- RuNbO₄ (P-42₁m), (1 0 0) slab, 7.2 Å thick: hybrid DFT (HSE06) surface energy 1.3 J/m²
- BaPbCl₄ (P4/mmm): rSCAN calculated smallest direct gap 4.029 eV
- La₄Ag₃Sn (I4/mmm), (1 0 0) slab, 5.4 Å thick: r2SCAN+SOC density of states within about 0.2 eV of the Fermi level 1.283 states/eV per atom
- Gd₂Si₂O₇ (P2₁/c): DFT (PBEsol) volume 13 Å³ per atom [expt.: Gd2Si2O7 (P-1): volume = 12.29 Å³/atom (diffraction)]
- MoMnFeAl (F-43m): DFT (PBEsol) density of states within about 0.4 eV of the Fermi level 0.624 states/eV per atom
- Mg2Zr4In9Pb (Cm), middle pair: DFT (r2SCAN) density of states within about 0.4 eV of the Fermi level 0.461 states/eV per atom, interaction energy of the pair (negative for attraction) -0.076 eV
- CaFeOSe (Pnma), neutral Fe-site vacancy (V_Fe), 32-atom host supercell, chemical potentials taken from the elemental phases: hybrid DFT (HSE06) (remark: doubtful: it includes the strain energy of another functional's geometry) formation energy 2.7 eV
- AlB2-type MgB2 (P6/mmm), S substituting for B, 1 in 48: DFT (PBEsol) substitution energy -0.3 eV